Computed values

Compound & Space group & System & experiment & Method & Atomic volume [Å^3/atom] \\
\hline
Sb(BO3)(TeO3) & P3, trigonal & - & - & r²SCAN+rVV10 & 12.4 \\
CdGa12P12S & R3 & - & - & r²SCANh & 20.5 \\
KTl2LaS3 & P21/m, monoclinic & - & - & r²SCAN+rVV10 & 30.9 \\
CoFe2Te3 & Imm2, orthorhombic & - & - & r2SCAN & 27.6 \\
NaLi2YP2 & P-3m1, trigonal & - & - & r²SCAN+rVV10 & 17.4 \\
TcGe2 & I4/mmm, tetragonal & - & - & PBEsol & 14.5 \\
Pd2AgHg & Pmmm, orthorhombic & - & - & r2SCAN & 16.8 \\
Mn7Co & Im-3m, cubic & - & - & r2SCAN & 14.0 \\
LiRu7Rh4 & P-6m2 & no spin & - & r2SCAN & 13.6 \\
Li2BiSbSe4 & Imma, orthorhombic & - & - & r²SCAN+rVV10 & 23.4 \\
CuAsS & Imm2, orthorhombic & - & CuAsS (Pnma): volume = 19.37 Å³/atom (diffraction) & r²SCAN+rVV10 & 19.0 \\
Hf3CuSi3As3 & P4/nmm & - & - & r2SCAN & 16.9 \\
Ba10PtV6O24 & P-3, trigonal & - & - & r²SCAN+U & 18.3 \\
Mg3WO6 & P21/c, monoclinic & - & - & r²SCAN+U & 10.2 \\
ThIrSb & Pnma, orthorhombic & - & - & r2SCAN & 22.9 \\
InAlTe2 & I4/mcm, tetragonal & - & - & r²SCAN+rVV10 & 30.3 \\
FeBeGe & I4mm, tetragonal & - & - & r2SCAN & 10.5 \\
Ba2AgReN4 & P21/m, monoclinic & - & - & r2SCAN & 18.2 \\
Co2OsGe4 & I41/a, tetragonal & - & - & r2SCAN & 14.3 \\
Li3BaYMg2Sb4 & P21/m, monoclinic & - & - & r2SCAN & 26.7 \\
aluminum orthoborate & P6322, hexagonal & - & AlBO3 (R-3c): volume = 7.91 Å³/atom (diffraction) & r2SCAN & 8.1 \\
Sc2ZnN & P4/nmm, tetragonal & - & - & r2SCAN & 15.1 \\
Ti11N20 & P4/mmm, tetragonal & - & - & r2SCAN & 10.7 \\
TiTaW2C4 & R-3m, rhombohedral & - & - & r2SCAN & 10.5 \\